DFT results

r2SCAN meta-GGA run on hcp Ho (P63/mmc) (remark: 4f moments left out; the magnetic order is undecided) finished: maximum local moment m_max = 0.34 Bohr magnetons, saturation magnetization = 0.22 T, absolute value of the spin polarization at EF = 1 %, lowest energy among non-FM spin configurations, referenced to FM = 3.6 meV per magnetic atom [measured: ordered moment = 9.5 μB (hexagonal, for Ho, neutron diffraction), saturation magnetisation = 3.869 T (extrapolated to 0 K)]
r2SCAN meta-GGA run on NaCd3O4 (Cmmm) finished: maximum local moment m_max = 0.31 Bohr magnetons, saturation magnetization = 0.11 T, absolute value of the spin polarization at EF = 94 %, lowest energy among non-FM spin configurations, referenced to FM = 6 meV per magnetic atom
r2SCAN meta-GGA run on LiCa4FePd10O16 (I-42m) finished: maximum local moment m_max = 3.27 Bohr magnetons, saturation magnetization = 0.11 T, lowest energy among non-FM spin configurations, referenced to FM = 21 meV per magnetic atom
r2SCAN meta-GGA run on ThMn2Pt3Sb3 (Imm2) finished: maximum local moment m_max = 4.29 Bohr magnetons, saturation magnetization = 0.52 T, absolute value of the spin polarization at EF = 82 %, lowest energy among non-FM spin configurations, referenced to FM = 43 meV per magnetic atom
r2SCAN meta-GGA run on L12 Ni3Pd (Pm-3m) finished: maximum local moment m_max = 0.88 Bohr magnetons, saturation magnetization = 0.67 T, absolute value of the spin polarization at EF = 78 %, lowest energy among non-FM spin configurations, referenced to FM = 88.7 meV per magnetic atom [measured: Ni0.75Pd0.25 (alloy, Fm-3m): saturation moment per atom = 0.59 μB]
r2SCAN meta-GGA run on Fe6CoAu2 (I4/mmm) finished: maximum local moment m_max = 3.08 Bohr magnetons, saturation magnetization = 1.86 T, absolute value of the spin polarization at EF = 46 %, lowest energy among non-FM spin configurations, referenced to FM = 5 meV per magnetic atom
r²SCANh run on FeTaO4 (I4_1md) finished: maximum local moment m_max = 4.00 Bohr magnetons, saturation magnetization = 0.00 T, lowest energy among non-FM spin configurations, referenced to FM = -95 meV per magnetic atom [measured: FeTaO4 (P42/mnm): ordered moment = 2.96 μB (for Fe, 77 K)]
r2SCAN meta-GGA run on Li48MoO22N (Pm) finished: maximum local moment m_max = 2.38 Bohr magnetons, saturation magnetization = 0.00 T, lowest energy among non-FM spin configurations, referenced to FM = -2 meV per magnetic atom